When the (0001) surface of hcp Sn (P63/mmc) (21.3 Å film) is calculated with r2SCAN meta-GGA, the extent of the slab's atomic coordinates along the surface normal is 18.75 Å and the shortest interatomic distance is 3.219 Å. We ran DFT-LDA on a two-dimensional (2D) nanosheet of B₂S₂O₉ (C2) (1 monolayer) and found that its conduction band minimum below the vacuum level is 1.46 eV. We ran GGA-PBEsol on a neutral La monovacancy in La₂VRh₃As₄ (P4̄m2) (30-atom host supercell) and found that its density of states within about 0.4 eV of the Fermi energy is 0.603 states/eV per atom, its spin polarization around the Fermi energy is 8.76 %, its total spin moment ms of the cell is 4.809 Bohr magnetons and its maximum site-projected spin moment is 1.473 Bohr magnetons. We ran vdW-DF3-opt1 on the (110) surface of Zr4Al (I4/m) (5.0 Å film) and found that its electron work function is 3.53 eV. When Y4N2STe2 (C2/m) is calculated with HSE06 hybrid DFT, the strong-absorption onset (α = 10 μm⁻¹) is 3.161 eV, the reflectance at 589 nm is 23.66 %, the refractive index at 589 nm is 2.885, the Im(ñ) at 589 nm is 0.156, the refractive index at 193 nm is 2.156 and the Im(ñ) at 193 nm is 1.836. When the (010) surface of Lu2S2Te (Immm) (7.8 Å film) is calculated with HSE06 hybrid DFT, the conduction band minimum below the vacuum level is 3.13 eV. When L12 FePd3 (Pm-3m) is calculated with r2SCAN meta-GGA, the magnetic moment per atom is 1.11 μ_B/atom. In experiments on it, the saturation moment per atom is 1.147 μB (experimental moment per unit cell). When an Al atom occupying a Fe lattice site in MnFePt₂Ni₄ (C2/m) (1 out of 4) is calculated with r2SCAN meta-GGA, the ΔE_sub is -1.31 eV. When a (100) slab of MoIr₈ (~8 Å thick ({110} of the parent cubic lattice), outermost Ir replaced by Pd) is calculated with HSE06 hybrid DFT, the electron work function is 4.44 eV. We ran r2SCAN meta-GGA on NiGeO₃ (R3̄) and found that its calculated band gap is 2.67 eV. We ran r2SCAN meta-GGA on a neutral Cu monovacancy (5-fold site) in La₂PdCu₃Ge₄ (P4̄m2) (relative to the pure elements, supercell of 30 atoms) and found that its E_form is 0.95 eV. When Cu₂InAlTe₄(100) (I4̄) (12.2 Å slab) is calculated with r2SCAN meta-GGA, the conduction band minimum below the vacuum level is 3.67 eV. When Fe₅Pt₅Pd₂ (C2/m) is calculated with GGA-PBEsol, the density of states within about 0.4 eV of the Fermi energy is 0.888 states/eV per atom, the spin polarization around the Fermi energy is -32.93 % and the maximum site-projected spin moment is 3.032 Bohr magnetons. When Pb2OF2 (P42/nmc) is calculated with SevenNet-0 (machine-learned potential), the E_form is -1.88 eV/atom. We ran HSE06 hybrid DFT on K₂TaNbO₆ (Imm2) and found that its average bond length from Ta to its 6 closest atoms is 2.007 Å. We ran GGA-PBEsol on Y substituting for La (next to 4 Fe and 10 Sn) in La3Fe2Sn7 (P2/m) (1 in 6) and found that its density of states within about 0.4 eV of the Fermi energy is 0.735 states/eV per atom and its spin polarization around the Fermi energy is -15.57 %.